lutetium monosulfide [P63/mmc]
functional: r2SCAN meta-GGA
heat of formation: -2.1 eV per atom
observed: LuS (Fm-3m): formation enthalpy -416.6 kJ/mol (powder, 298 K, Knudsen effusion mass spectrometry with Gibbs-Duhem integration)

Sn6S2SeTe3 [C2/m]
functional: MS-PBEl
remark: doubtful: it includes the strain energy of another functional's geometry
heat of formation: -0.3 eV per atom

In3AlNP3 [P3m1]
functional: HSE06 hybrid DFT
heat of formation: -0.2 eV per atom

C16H16N2Se4 [P-1]
functional: rVV10
heat of formation: 0.0 eV per atom

GeSb4Se7 [P-3m1]
functional: MACE-MPA-0 (machine-learned potential)
remark: doubtful: it includes the strain energy of another functional's geometry
heat of formation: -0.2 eV per atom

Au2Ga2C3 [R3m]
functional: revTPSS
remark: doubtful: it includes the strain energy of another functional's geometry
heat of formation: 1.1 eV per atom

Ni3In2 [P-3m1]
functional: WC
heat of formation: 0.0 eV per atom

Ti5Ru3Ga2 [P3m1]
functional: HSE06 hybrid DFT
remark: doubtful: it includes the strain energy of another functional's geometry
heat of formation: -0.3 eV per atom

Ca2Ir4ZnGa3 [P-4m2]
functional: TM
remark: doubtful: the cell isn't fully relaxed
heat of formation: -0.4 eV per atom

MgCdGe [F-43m]
functional: MS0
heat of formation: -0.1 eV per atom

FeNiPt6 [I4/mmm]
functional: SevenNet-0 (machine-learned potential)
heat of formation: 0.0 eV per atom

TiPtO4 [C2/m]
functional: r2SCAN+D3(BJ)
heat of formation: -1.8 eV per atom

NbNiAs [P-62m]
functional: SevenNet-0 (machine-learned potential)
heat of formation: -0.5 eV per atom

ordered Hg0.6Zn0.4S [R3m]
functional: PET-MAD-S 1.6 (machine-learned potential)
heat of formation: -0.5 eV per atom

V4Cr [R-3m]
functional: MACE-MPA-0 (machine-learned potential)
heat of formation: 0.0 eV per atom

Mg2MnPN4 [Fmm2]
functional: HSE06 hybrid DFT
heat of formation: -0.7 eV per atom

Ti2N2O [P-3m1]
functional: DFT-LDA
remark: doubtful: it includes the strain energy of another functional's geometry
heat of formation: -2.1 eV per atom

FeRh2Se4 [P-1]
functional: r2SCAN meta-GGA
heat of formation: -0.4 eV per atom

TiIr4In3 [I4/mmm]
functional: DFT (PBEsol)
heat of formation: -0.3 eV per atom

Cd3Zn2STe4 [Cm]
functional: HSE06 hybrid DFT
heat of formation: -0.6 eV per atom

ordered Sn0.5Si3.5C [Cm]
functional: DFT (PBEsol)
heat of formation: 0.2 eV per atom

In4Al3P4Sb3 [R3m]
functional: r2SCAN meta-GGA
heat of formation: -0.3 eV per atom

Ba4Hf3S10 [I4/mmm]
functional: r2SCAN meta-GGA
heat of formation: -2.2 eV per atom

Co5NiSi6 [C2/m]
functional: MACE-MPA-0 (machine-learned potential)
heat of formation: -0.4 eV per atom